{"compound": "NaFeO2", "space_group": "C2/m", "system": "+0.8% biaxial strain in the (100) plane", "method": "AM05", "computed E_gap [eV]": 0.00}
{"compound": "rhombohedral SrCaO2", "space_group": "R-3m", "method": "HSE06+D4", "computed E_gap [eV]": 4.95}
{"compound": "brookite titania", "system": "+2.4% biaxial strain in the (001) plane, other dimensions held", "method": "PBEsol", "computed E_gap [eV]": 2.30, "lab value": "unstrained TiO2 (brookite, Pbca): band gap 3.0 eV"}
{"compound": "monoclinic GeSn3S5Se3", "space_group": "Pm", "system": "+0.8% biaxial strain in the (001) plane", "method": "r²SCAN", "computed E_gap [eV]": 0.75}
{"compound": "LiAgCl2", "space_group": "R-3m", "system": "-1.6% uniaxial strain along [1-100]", "method": "HSE06@PBE", "computed E_gap [eV]": 4.14}
{"compound": "tetragonal MgCd4Se5", "space_group": "I-4m2", "method": "PBE", "computed E_gap [eV]": 1.08}
{"compound": "Sr2HfRuO6", "space_group": "C2/m", "system": "+3% biaxial strain in the (001) plane", "method": "PBEsol", "computed E_gap [eV]": 0.00}
{"compound": "WMoS2Se2", "space_group": "P-6m2", "method": "HSE06@PBE", "computed E_gap [eV]": 1.27, "lab value": "WMoS2Se2 (alloy, P63/mmc): optical gap 1.74 eV (nanostructure, UV-Vis absorbance)"}